Simulation summary

[r2SCAN] Mg2ZnWO6 [R3]: volume = 11 A^3/atom
[r2SCAN] Sr3LaP3 [Pm-3m, cubic]: volume = 33 A^3/atom
[r2SCAN] Cs2AgCoF6 [Fm-3m]: volume = 17 A^3/atom
[r²SCAN+rVV10] SrZn2As2 [P-3m1]: volume = 22 A^3/atom
[r2SCAN] Li3VS4 [Pmn21, orthorhombic]: volume = 21 A^3/atom
[r²SCAN+rVV10] BiAsO4 [I41/a, tetragonal]: volume = 13 A^3/atom [lab value: volume 12.58 Å³/atom (diffraction)]
[r²SCAN+U] olivine MnFeSiO4: volume = 11 A^3/atom
[r²SCAN+rVV10] Tl2HgSb2Te5 [Cm, monoclinic]: volume = 34 A^3/atom
[r²SCAN+rVV10] α-GeSe [Pnma]: volume = 23 A^3/atom [lab value: volume 22.57 Å³/atom (diffraction)]
[r²SCAN+rVV10] K3Ag3Sb2 [R-3m, rhombohedral]: volume = 30 A^3/atom
[HSEsol] Cs2HfCl6 [Fm-3m, cubic]: volume = 31 A^3/atom
[r2SCAN] La2MnAs2Te [Pmmn, orthorhombic]: volume = 29 A^3/atom
[r²SCANh] Cu2GaAlS4 [I-4, tetragonal]: volume = 18 A^3/atom
[r²SCAN+rVV10] ellisite (Tl3AsS3): volume = 27 A^3/atom [lab value: volume 26.41 Å³/atom (diffraction)]
[r2SCAN] MnVO3 [R-3, rhombohedral]: volume = 10 A^3/atom
[r2SCAN] Hf2Ni3Si4 [Cmce, orthorhombic]: volume = 13 A^3/atom
[PBE] DyNiSb [F-43m, cubic]: volume = 21 A^3/atom [lab value: volume 20.92 Å³/atom (diffraction)]
[r²SCAN+rVV10] CsPbBr2Cl [Pnma, orthorhombic]: volume = 38 A^3/atom
[r²SCAN+U] Cr2VMoO8 [Immm]: volume = 10 A^3/atom
[r2SCAN] KTl [P-62m]: volume = 45 A^3/atom
[r2SCAN] Li2BeH4 [Fd-3m, cubic]: volume = 7 A^3/atom [lab value: Li2BeH4 (P21/c): volume 8.76 Å³/atom (293 K, diffraction)]
[r²SCAN+rVV10] ReNF4 [P1, triclinic]: volume = 15 A^3/atom
[r2SCAN] Mn4NiRh2Pd [I4/mmm]: volume = 14 A^3/atom
[r2SCAN] Na2MnP [Cmcm, orthorhombic]: volume = 21 A^3/atom